Within HSE06, the point defect Sr(Na) in Na2B2Se7 (P-1) (site fraction 1/8) is found to have a calculated widest gap near the Fermi level of 1.637 eV and a calculated gap between filled and empty levels of 0.000 eV.
FeRbO6I (P312) was studied in PBE0-1/3, where its calculated widest gap near the Fermi level equals 4.846 eV, its calculated gap between filled and empty levels equals 4.846 eV and its largest spin moment on one atom equals 1.956 μB.
Ga4BaO7 (Pmn21) was studied in PBEsol, where its calculated widest gap near the Fermi level equals 2.786 eV and its calculated gap between filled and empty levels equals 2.786 eV.
The neutral point defect v(O) (next to 1 Sc) in ScLa3O6 (R-3) (cell size N_atoms = 40) was studied in DD-RSH-CAM, where its calculated widest gap near the Fermi level equals 4.274 eV and its calculated gap between filled and empty levels equals 2.399 eV.
The point defect Sn(In) in InSc2N3 (Cmcm) (25% Sn-doped) was studied in HSE06, where its calculated widest gap near the Fermi level equals 1.701 eV and its calculated gap between filled and empty levels equals 0.000 eV.
In the lab, AlAgS2 (I-42d) shows a band gap of 3.13 eV (single crystal, room-temperature gap). Within LDA, AlAgS2 (P3m1) is found to have a calculated widest gap near the Fermi level of 1.689 eV and a calculated gap between filled and empty levels of 1.689 eV.
Within HSE06, the point defect In(Cd) (site 4 of 7) in Cd7S6Se (P1) (site fraction 1/14) is found to have a calculated widest gap near the Fermi level of 1.640 eV and a calculated gap between filled and empty levels of 0.000 eV.
A neutral Te-on-S antisite (next to 3 Bi and 3 Sb) in Bi3SbS3Te3 (Cm) (30-atom cell) was studied in HSE06+D3(BJ), where its calculated widest gap near the Fermi level equals 0.992 eV and its calculated gap between filled and empty levels equals 0.992 eV.
Within DD-r2SCANH, Al2GaP3 (P3m1) is found to have a calculated widest gap near the Fermi level of 2.603 eV and a calculated gap between filled and empty levels of 2.603 eV.
In the lab, In0.5Al0.5N (alloy, wurtzite, P63mc) shows an optical gap of 2.56 eV (film, sputtered on sapphire, degenerate n-type 10^20-10^21 cm-3, Burstein-Moss shifted). ordered In0.5Al0.5N (P3m1) was studied in evGW0@r2SCAN, where its calculated widest gap near the Fermi level equals 1.675 eV and its calculated gap between filled and empty levels equals 1.675 eV.
InGa3P3Sb (Pmm2) was studied in B1WC, where its calculated widest gap near the Fermi level equals 0.667 eV and its calculated gap between filled and empty levels equals 0.667 eV.
Al3Ga5P5As3 (P1) was studied in PBEsol, where its calculated widest gap near the Fermi level equals 0.426 eV and its calculated gap between filled and empty levels equals 0.426 eV.